Crystal & Space group & Case & Functional & Remark & Result & observed \\
\hline
Hg2AsBr & P3m1 & - & DFT (PBEsol) & - & density 7.359 g/cm³; lattice constant a 4.461 Å; lattice constant c 7.278 Å; mean distance from the Hg site to its first shell of neighbours 2.722 Å & - \\
VCoSi & F$\bar{4}$3m, no. 216 & - & AM05 & without LO-TO splitting & highest zone-center phonon 382 cm-1 & - \\
CdZn$_3$STe$_3$ & Pm, no. 6 & +2% (001) biaxial strain, out-of-plane dimension fixed & HSE06@PBE & - & computed smallest direct gap 1.419 eV & - \\
LaAgCrO$_4$ & P4/nmm, no. 129 & - & PBE+U & - & volume 13.8 Å³/atom & - \\
wurtzite gallium monophosphide & P6$_3$mc, no. 186 & +4.5% (11$\bar{2}$0) biaxial strain & GFN1-xTB (tight binding) & - & volume 24.1 Å³/atom & unstrained GaP (F-43m): volume 20.24 Å³/atom (diffraction) \\
Ti$_8$BiO$_7$ & Cmmm, no. 65 & +1.2% (001) biaxial strain & MACE-MPA-0 (machine-learned potential) & - & energy relative to the unstrained cell 1.973 meV/atom; mean in-plane stress, positive in tension 2.054 GPa & - \\
HfVO$_4$ & P4/mmm, no. 123 & at 12 GPa & revPBE & - & magnetic moment 0.17 μB/atom & - \\
beta-elemental tin & I4$_1$/amd, no. 141 & -1% (001) biaxial strain & GFN1-xTB (tight binding) & - & volume 21.8 Å³/atom & unstrained Sn (I41/amd): volume 27.05 Å³/atom (diffraction) \\